monoclinic Ba2CoSi2O7: calculated and measured properties

Volume. Calculations give 15.39 Å³/atom with PBE+U and 14.97 Å³/atom with r²SCAN+U. Experiment gives 14.91 Å³/atom (diffraction).